DFT results

Compound & Symmetry & Case & expt. & Functional & Atomic volume [Å^3/atom] \\
\hline
Rb2S3 & Cmc21 & - & volume = 30.28 Å³/atom (diffraction) & GGA-PBE & 32 \\
tetragonal LuPt$_{2}$Si$_{2}$ & P4/nmm & - & LuPt2Si2 (I4/mmm): volume = 16.67 Å³/atom (diffraction) & r²SCAN & 17 \\
rhombohedral Pu$_{3}$Hf$_{6}$C$_{5}$ & R-3m & - & - & GGA-PBE & 16 \\
rhombohedral La$_{2}$CI$_{2}$ & R-3m & - & - & rev-vdW-DF2 & 31 \\
orthorhombic lead hydroxide & Fdd2 & - & - & r²SCAN+rVV10 & 13 \\
rhombohedral CaSc$_{2}$ThO$_{6}$ & R3 & - & - & HSE & 13 \\
orthorhombic K$_{2}$ZnPb & Cmcm & - & - & r²SCAN+rVV10 & 35 \\
rhombohedral ordered Na$_{0.25}$Li$_{0.75}$F & R-3m & - & - & r²SCAN & 9 \\
Cs2MgH4 & I4/mmm & - & Cs2MgH4 (Pnma): volume = 23.59 Å³/atom (diffraction) & r²SCAN & 20 \\
tetragonal CsCd$_{4}$Sb$_{3}$ & P4/mmm & - & - & r²SCAN+rVV10 & 32 \\
LiFeF4 & P2/c & - & - & r²SCAN+U & 11 \\
tetragonal ScNi$_{2}$Ge$_{3}$ & I4/mmm & - & - & r²SCAN & 15 \\
trigonal YFeBr & P-3m1 & treated as non-magnetic & - & r²SCAN+rVV10 & 23 \\
hexagonal LiAuCl$_{2}$ & P6$_{2}$22 & - & - & HSE & 31 \\
PbBiO2Cl & Cmcm & - & volume = 19.49 Å³/atom (diffraction) & HSE06+D3 & 19 \\
hexagonal HoZrS$_{2}$ & P6$_{3}$/mmc & - & - & GGA-PBE & 19 \\